Calculated properties

Compound; Space group; Case; Functional; Calculated minimum direct band gap [eV]; measured
rock-salt YN; Fm-3m; on the r2SCAN structure; HLE17; 1.19; smallest direct gap 1.45 eV (powder, optical absorption edge)